crystal & space group & case & method & remark & result & measured \\
\hline
HfVN₂ (hafnium vanadium nitride) & P4/mmm, tetragonal & NM calculation & DFT-LDA & doubtful: it includes the strain energy of another functional's geometry & relative energy vs. FM start -6.72 meV per V atom & - \\
Pb₂GeSi & R3m, rhombohedral & - & GGA-PBEsol & - & formation energy from the elements 0.35 eV per atom & - \\
cubic perovskite LaAlO₃ & - & ε_[111] = -1.5%, uniaxial & GGA-PBE & - & elastic strain energy 2.880 meV/atom; uniaxial stress (+ tensile, − compressive) -5.630 GPa & - \\
PbCdTe₂ (lead cadmium telluride) & P3m1, trigonal & - & DFT-LDA & - & cell length a 4.502 Å; cell parameter along the c axis 8.580 Å; crystal density 6.338 g/cm^3; average nearest-neighbor distance 2.833 Å; d_min(Te–first shell) 2.749 Å; first-shell Te bond distance (max.) 3.015 Å & - \\
Pb2BiTaO6 & Amm2 & -0.5% biaxial strain in the (001) plane & GGA-PBE & - & calculated band gap E_g 1.54 eV & - \\
gamma-Si₃N₄ & Fd-3m, cubic & +2.4% (001) biaxial strain & GFN1-xTB (tight binding) & - & V/N 9.3 Å^3/atom & unstrained Si3N4 (P63/m): volume = 10.40 Å³/atom (295 K, diffraction) \\
SnGe₃Se₂Te₂ & C2/m, monoclinic & - & DFT-LDA & doubtful: the gap is so narrow that the bands may be crossed or inverted & calculated band gap E_g 0.07 eV & - \\
LaYO₃ (lanthanum yttrium oxide) & P3m1, trigonal & ε_[11-20] = +2%, uniaxial & GGA-PBEsol & - & minimum optical phonon frequency ω_min at the Γ point (imaginary modes negative) 119.5 cm-1; direction-averaged optical dielectric constant 4.707; directionally averaged long-wavelength refractive index 2.170 & - \\
La₂PdCuSi₄ (lanthanum palladium copper silicide) & Amm2, orthorhombic & - & TPSS & - & average DOS within approximately ±0.2 eV of the Fermi level 0.432 states/eV per atom & - \\
intermetallic CaEuAl₈ & Cmmm, orthorhombic & same cell size and shape as SrEuAl₈ & GGA-PBE & - & average nearest-neighbor distance 2.769 Å; average distance from the Ca site to its 16 nearest neighbors 3.468 Å & - \\
SnSSe & - & freestanding sheet & GGA-PBEsol & doubtful & ionization potential (IP) 6.29 eV & - \\
LiAgCl₂ (lithium silver chloride) & R-3m, rhombohedral & - & GGA-PBEsol & doubtful & hole conductivity effective mass (directional harmonic mean) 1.998 m₀ & - \\